hexagonal PdNi2 in P6_3/mmc / PBEsol / density of electronic states g(E) within roughly 0.2 eV on either side of the Fermi level: 2.023 states/eV per atom / spin polarization around the Fermi energy: -80.10 % / max. atomic spin moment ms: 0.834 μ_B
orthorhombic V4CN3 in Cmmm / LDA / density of electronic states g(E) within roughly 0.2 eV on either side of the Fermi level: 0.716 states/eV per atom / polycrystalline shear modulus in the Voigt-Reuss-Hill approximation: 194.0 GPa / polycrystalline Young's modulus (Hill): 490.2 GPa / Hill-averaged Poisson ratio: 0.263 / longitudinal sound speed in the polycrystalline material: 9.750 km s⁻¹ / transverse sound velocity vt of the polycrystalline aggregate: 5.526 km s⁻¹
Li2Cd2NP in R3m / PBE / density of electronic states g(E) within roughly 0.2 eV on either side of the Fermi level: 0.053 states/eV per atom
cubic Li2PtGa in F-43m, under biaxial strain of -3% in the (110) plane / optB88-vdW / density of electronic states g(E) within roughly 0.2 eV on either side of the Fermi level: 0.327 states/eV per atom / Fermi velocity averaged over the Fermi surface: 8.765 10⁵ m/s
rhombohedral Co3NiSi4 in R3, under biaxial strain of +1.5% in the (0001) plane / PBE / density of electronic states g(E) within roughly 0.2 eV on either side of the Fermi level: 0.403 states/eV per atom / strain energy: 5.785 meV/atom / mean in-plane stress σ∥ (positive = tensile): 5.635 GPa
orthorhombic TiNbRu4IrAl3 in Amm2 / vdW-DF-cx / density of electronic states g(E) within roughly 0.2 eV on either side of the Fermi level: 0.389 states/eV per atom
hexagonal VSSe in P6_3mc / PBE+D3(BJ) / density of electronic states g(E) within roughly 0.2 eV on either side of the Fermi level: 0.771 states/eV per atom
tetragonal Ni6TlAlN2 in P4/mmm / r²SCAN / density of electronic states g(E) within roughly 0.2 eV on either side of the Fermi level: 0.458 states/eV per atom
rhombohedral Li2CuAlAs2 in R3m, P = 10 GPa / MS2 / density of electronic states g(E) within roughly 0.2 eV on either side of the Fermi level: 0.066 states/eV per atom
tetragonal IrCo2NiPt4 in P4/mmm / PBEsol / density of electronic states g(E) within roughly 0.2 eV on either side of the Fermi level: 1.569 states/eV per atom / spin polarization around the Fermi energy: -48.01 % / max. atomic spin moment ms: 1.666 μ_B
trigonal Mo2Ru2CN3 in P3m1, P = 12 GPa / PBE / density of electronic states g(E) within roughly 0.2 eV on either side of the Fermi level: 0.827 states/eV per atom
monoclinic AuAgSn3 in C2 / LDA / density of electronic states g(E) within roughly 0.2 eV on either side of the Fermi level: 0.379 states/eV per atom
trigonal Hg2Ga2Se3Te in P3m1, lattice fixed to that of In2Ga2Se3Te / LDA / density of electronic states g(E) within roughly 0.2 eV on either side of the Fermi level: 0.399 states/eV per atom
RuRh in R-3m / PW91 / density of electronic states g(E) within roughly 0.2 eV on either side of the Fermi level: 1.073 states/eV per atom / Fermi velocity averaged over the Fermi surface: 5.499 10⁵ m/s
hexagonal Nb2GeSn in P-6m2 / r²SCAN / density of electronic states g(E) within roughly 0.2 eV on either side of the Fermi level: 0.725 states/eV per atom
L10 FePd in P4/mmm, at 7.5 GPa / PBEsol / density of electronic states g(E) within roughly 0.2 eV on either side of the Fermi level: 0.589 states/eV per atom / Fermi velocity averaged over the Fermi surface: 4.839 10⁵ m/s / spin polarization around the Fermi energy: -56.49 % / max. atomic spin moment ms: 2.822 μ_B; vs experiment: FePd (P4/mmm) at ambient pressure: ordered moment 3.01 μB (for Fe, extrapolated from room temperature to 0 K, by neutron diffraction)